Formula  Symmetry  System  Theory  Remark  Result  observed
alpha-PbO2-type tin dioxide (1 1 0)  -  t_film = 7.3 Å  PBEsol  -  calculated direct band gap 1.476 eV  SnO2 (Pbcn): band gap 3.74 eV (film, optical transmission)
cubic FeK2O6I  No. 225  neutral O vacancy defect, vs. pure elements, 40 atoms/cell  r²SCAN+rVV10  not the ground state  E_f 1.57 eV  -
Hf4ZrSe8Te2  -  sheet  MS1  -  electron affinity χ 4.92 eV  -
orthorhombic Al4AuRu3  No. 47  -  SCAN+rVV10  -  DOS within ~0.4 eV of EF 0.240 states/eV per atom  -
tetragonal MoCs2Cl4Br2  No. 139  -  r²SCANh  -  calculated ε(lowest unoccupied) − ε(highest occupied) 1.111 eV; largest atomic spin magnetic moment 1.528 μB  -
W7Ni6  R-3m  (10-11) surface, 4.1 Å film  PBEsol  -  WF 4.71 eV  -
monoclinic Al2Sc3YN6  No. 6  -  r2SCAN  doubtful: it includes the strain energy of another functional's geometry  energy of mixing ΔE_mix (reference states: YSc5N6 and YAl5N6, both in space group P2/m) 84.09 meV/atom  -
Co2Ni2PdPt5Cu6  P1  -  EAM (force field)  -  modulus of rigidity (Hill average) 51.49 GPa; VRH-averaged elastic modulus E 139.1 GPa; maximum zone-centre vibrational frequency of the computational cell 261.4 1/cm; energy of mixing ΔE_mix (reference states: Co2Ni3Pt5Cu6 and Co2Pd3Pt5Cu6, both in space group P1) 16.51 meV/atom; Poisson's ratio νH in the Hill approximation 0.351; polycrystalline longitudinal sound velocity 4.020 km/s  -
hexagonal NbHfN2  No. 187  -  optB88-vdW  -  DOS within ~0.4 eV of EF 0.307 states/eV per atom  -
PtRuP  -  thin (110)-oriented layer, ~8 Å thick, outermost Pt replaced by Au  HISS+SOC  -  WF 4.73 eV  -
rhombohedral VBaF6 (11-20)  No. 166  t_film = 11.1 Å  r2SCAN  -  magnetization M 0.12 μB per atom  -
orthorhombic VTi2ZrN4  No. 22  neutral N vacancy defect (next to 3 Ti, 1 V and 2 Zr), 32-atom supercell  PBEsol  -  DOS within ~0.4 eV of EF 0.504 states/eV per atom; spin polarisation in the vicinity of the Fermi level -1.09 %; M_tot per cell 0.445 μB; largest atomic spin magnetic moment 0.937 μB  -
rhombohedral Zr2Sc3N4 (10-11)  No. 166  t_film = 5.5 Å  LDA  -  DOS within ~0.2 eV of EF 0.782 states/eV per atom  -
triclinic V2BaF12  No. 1  two-dimensional crystal, 1-layer slab  rVV10  -  cleavage energy Ecl 0.16 J/m2  -
B2 YbZn  Pm-3m  Al substituting for Zn, 1 in 16  LDA  doubtful: it includes the strain energy of another functional's geometry  substitutional energy 0.30 eV  -
Ta3NbMn2  -  (110) film, about 9 Å thick ({110} on the underlying cubic axes), with Re for the outermost Mn  HSE06  -  calculated energy gap 0.00 eV  -
PdRh2Se4  Fd-3m  -  MS-PBEl  -  DOS within ~0.4 eV of EF 0.503 states/eV per atom  -
orthorhombic AgLaBaS3  No. 63  substitutional Sb on the S site (5-fold site), substitution level 1/18  TM  -  M_tot per cell 1 μB; largest atomic spin magnetic moment 0.249 μB  -
monoclinic GaAlSSe2  No. 9  -  HSE06  -  calculated energy gap 2.85 eV  -
monoclinic ordered Ga0.6Al0.4Sb (1 0 0)  No. 5  t_film = 4.8 Å  rev-vdW-DF2  doubtful: the gap is so narrow that the bands may be crossed or inverted  calculated energy gap 0.11 eV  Ga0.6Al0.4Sb (alloy, F-43m): band gap 1.16 eV (300 K, cast ingot, p-type 8.6e17 to 2.8e18 cm-3, optical)
tetragonal PdKCsH2 (1 1 0)  No. 107  t_film = 9.0 Å  HSEsol  -  electron affinity χ 1.51 eV  -
orthorhombic WSSe  No. 58  two-dimensional crystal, 1-layer slab  r²SCAN+D3(BJ)  -  calculated energy gap 1.82 eV  WSSe (P3m1): optical gap 1.84 eV (film, 1 layer, photoluminescence band centre)
tetragonal GaAu2Sb (1 1 0)  No. 122  t_film = 11.2 Å  HSE06  doubtful: the cells may differ in a second way, such as a distortion that only some of them made, so their differences needn't come from the stated change  WF 4.65 eV  -
TiMo2Al8  Cm  Ta substituting for Ti, 1 in 5  rev-vdW-DF2  -  DOS within ~0.4 eV of EF 0.418 states/eV per atom  -
monoclinic Ni5V  No. 12  -  MS1  -  DOS within ~0.4 eV of EF 1.075 states/eV per atom  -
rhombohedral Ni3Pt (11-20)  No. 166  t_film = 7.8 Å  PBEsol  -  E_surf 2.36 J/m2  -
Ba3Sr2In4  P-3m1  Hf substituting for Sr, 1 in 8  HSE06  -  DOS within ~0.4 eV of EF 0.591 states/eV per atom  -
tetragonal InCuSr2O3S  No. 129  substitutional Ba on the Sr site (4-fold site), substitution level 1/8  DD-r²SCANH  -  calculated widest DOS gap near the Fermi level EF 2.328 eV; calculated ε(lowest unoccupied) − ε(highest occupied) 2.328 eV  undoped InCuSr2O3S (P4/nmm): band gap 2.29 eV (powder, diffuse reflectance)
cubic Ni4RhHf  No. 216  substitutional Cu on the Rh site, substitution level 1/4  r2SCAN  -  DOS within ~0.4 eV of EF 1.059 states/eV per atom  -
rhombohedral Ru3Ti2Sb2  No. 160  -  SevenNet-0 (machine-learned potential)  -  lowest Γ-point phonon frequency excluding acoustic modes (imaginary reported as negative) 60.44 1/cm  -
UAs  Pm-3m  (110) surface, 12.2 Å film  r²SCAN+SOC  -  WF 3.71 eV  -
rhombohedral ordered Mg0.125Zn0.875O  No. 160  substitutional Co on the Zn site (site 4 of 7), substitution level 1/21  HISS  -  calculated ε(lowest unoccupied) − ε(highest occupied) 3.195 eV; M_tot per cell 3 μB; largest atomic spin magnetic moment 2.609 μB  -